We ran PBEsol on RuRhAl2 (space group Fm-3m) and found that its electron-phonon coupling constant λ is 0.113 and its electrons' mean free path at 300 K is 39.76 nm.

When Cd<sub>5</sub>NiO<sub>6</sub> (space group C2/m) is calculated with AM05, the calculated band gap is 0.00 eV.

When Ga4BP5 (space group R3m) is calculated with LDA, the hole mass (harmonic mean over directions) is 0.223 m_e.

When Au2AgGa2 (space group P-3m1) is calculated with PET-OMat-S (machine-learned potential), the elastic constant C44 is 14.15 GPa, the Poisson's ratio (Hill average) is 0.443, the longitudinal speed of sound in a polycrystal is 2.858 km/s, the transverse speed of sound in a polycrystal is 0.915 km/s and the elastic Debye temperature is 115.4 K.

When Cu<sub>2</sub>GaBTe<sub>4</sub> (space group I-4) is calculated with r2SCAN (remark: doubtful), the mean electron mass is 0.40 m_e.

We ran HSE06 on CaPdGa<sub>2</sub>Ge (space group I4mm) (remark: doubtful: it includes the strain energy of another functional's geometry) and found that its energy of formation is -0.68 eV/atom.

When Nb<sub>3</sub>Se<sub>2</sub>Te<sub>4</sub> (space group P3m1) (pressure: 2 GPa) is calculated with r2SCAN+rVV10 (remark: without LO-TO splitting), the top optical phonon is 286 cm-1.

When LaMoN3 (space group Pmc21) (-0.8% uniaxial strain along [010]) is calculated with PBEsol (remark: without LO-TO splitting), the top optical phonon is 918 cm-1.

We ran PBEsol on Al4NAs2P (space group I-4) and found that its mean electron mass is 0.21 m_e.

When NaBa<sub>2</sub>TaO<sub>5</sub> (space group Immm) is calculated with HLE16 (remark: doubtful), the mean electron mass is 1.24 m_e.

We ran PBEsol on ordered In<sub>0.5</sub>Ga<sub>0.5</sub>As (space group Pmm2) and found that its volume is 20.6 Å³/atom.

When ordered Mo<sub>0.125</sub>W<sub>0.875</sub> (space group P4/mmm) is calculated with PBEsol, the phonon-limited resistivity at 300 K is 5.8 μΩ cm.

When InTaO<sub>4</sub> (space group Cmmm) (+2% uniaxial deformation along [100]) is calculated with HLE17, the calculated band gap is 2.54 eV.

We ran HSE06 on kotulskite (PdTe) (space group P6<sub>3</sub>/mmc) ([1-100] axis strained by +2.4%, remaining dimensions unchanged) (remark: without LO-TO splitting) and found that its top optical phonon is 179 cm-1.

We ran AM05 on SrLiAuGeS<sub>2</sub>Se<sub>2</sub> (space group P1) and found that its mean electron mass is 0.43 m_e.

When MgCd<sub>2</sub>ZnSe<sub>4</sub> (space group Amm2) is calculated with PET-OMat-S (machine-learned potential) (remark: without LO-TO splitting), the top optical phonon is 280 cm-1.

When Cu<sub>2</sub>ZnIn<sub>2</sub>Se<sub>2</sub>S<sub>3</sub> (space group Cm) is calculated with r2SCAN, the volume is 22.1 Å³/atom.

We ran PBEsol on Ba2PdSe (space group R-3m) and found that its elastic Debye temperature is 183.2 K.

When Cd<sub>3</sub>S<sub>2</sub>Te (space group I-4m2) is calculated with PBEsol, the highest zone-centre vibration of the computed cell is 273.9 cm⁻¹.

We ran OFR2 on Ni<sub>3</sub>Al (space group Fm-3m) and found that its volume is 10.9 Å³/atom.

We ran M11 on Cs<sub>2</sub>CdO<sub>2</sub> (space group I4/mmm) (same cell size and shape as Rb<sub>2</sub>CdO<sub>2</sub>) and found that its calculated smallest direct gap is 8.095 eV.

We ran r2SCAN on BaIr<sub>2</sub>P<sub>2</sub> (space group I4/mmm) and found that its energy of formation is -0.98 eV/atom.

When 4H-GaSe (+2% uniaxial deformation along [1-100]) is calculated with GLLB-SC, the calculated band gap is 1.52 eV. Experimentally, GaSe (P63mc) has a band gap of 3.5 eV (film, 1 layer, 77 K, scanning tunnelling spectroscopy).

We ran HSE06 on LiZnSbO<sub>4</sub> (space group I-4) and found that its volume is 14.2 Å³/atom.